Computed values

r²SCAN run on Sn₂Ta₂O₇ (C2/m, no. 12), +3% equibiaxial strain in (001) finished: atomic volume = 14.4 Å³ per atom; vs expt.: unstrained Sn2Ta2O7 (Fd-3m): volume = 13.08 Å³/atom (diffraction)
MACE-MPA-0 (machine-learned potential) run on Ge₅SnSTeSe₄ (Cm, no. 8) finished: atomic volume = 24.7 Å³ per atom